First-principles data

- (010) monoclinic ordered Hf0.5Zr0.5O2 surface (P21/m), 3.6 Å thick layer: DFT (PBE) VBM depth below vacuum 6.1 eV
- (100) monoclinic Pb3S2Se surface (C2/m), 6.4 Å thick layer: HSE06 hybrid DFT VBM depth below vacuum 4.7 eV
- (11-20) rhombohedral AsP surface (R3m), 21.8 Å thick layer: DFT (PBEsol) VBM depth below vacuum 4.8 eV
- InN, (110) surface slab, about 11 Å thick, with boron in place of the outermost indium: DFT (PBE) VBM depth below vacuum 6.0 eV
- (11-20) hexagonal NaBeAs surface (P63/mmc), 5.7 Å thick layer: DFT (PBEsol) VBM depth below vacuum 4.5 eV
- rhombohedral GeS (R3m), isolated sheet, 3-layer-thick film: PBE0@PBE (remark: doubtful) VBM depth below vacuum 7.0 eV [expt.: GeS (orthorhombic layered, Pnma): ionisation energy = 5.74 eV (XPS)]
- monoclinic BiSbTe3 (C2/m), isolated sheet, 2-layer-thick film: PBE+D3(BJ) VBM depth below vacuum 4.8 eV
- (100) orthorhombic RbKS3 surface (Cmc21), 14.7 Å thick layer: DFT (PBEsol) VBM depth below vacuum 4.6 eV